Computed values

We ran LDA on RuAl2 [Fm-3m] and found that its elastic constant C44 is 40.26 GPa, its Poisson's ratio (Hill average) is 0.359, its longitudinal speed of sound in a polycrystal is 5.990 km/s, its transverse speed of sound in a polycrystal is 2.812 km/s and its elastic Debye temperature is 374.1 K. Experiment gives RuAl2 (orthorhombic TiSi2 type, Fddd) a Debye temperature of 520 K (ceramic, from elastic constants, ultrasonic pulse echo).

When Cd5Se4Te [R3m] is calculated with PET-MAD-S 1.6 (machine-learned potential), the elastic constant C44 is 13.19 GPa, the Poisson's ratio (Hill average) is 0.349, the longitudinal speed of sound in a polycrystal is 3.418 km/s, the transverse speed of sound in a polycrystal is 1.646 km/s and the elastic Debye temperature is 177.2 K.

We ran PET-OMat-S (machine-learned potential) on Ni2RuW [No. 139] and found that its elastic constant C44 is 152.9 GPa, its Poisson's ratio (Hill average) is 0.302, its longitudinal speed of sound in a polycrystal is 5.578 km/s, its transverse speed of sound in a polycrystal is 2.971 km/s and its elastic Debye temperature is 422.8 K.

We ran PET-OMat-S (machine-learned potential) on Sn6Cu3Ag2Ni [No. 156] and found that its elastic constant C44 is 31.24 GPa, its Poisson's ratio (Hill average) is 0.354, its longitudinal speed of sound in a polycrystal is 3.465 km/s, its transverse speed of sound in a polycrystal is 1.645 km/s and its elastic Debye temperature is 201.2 K.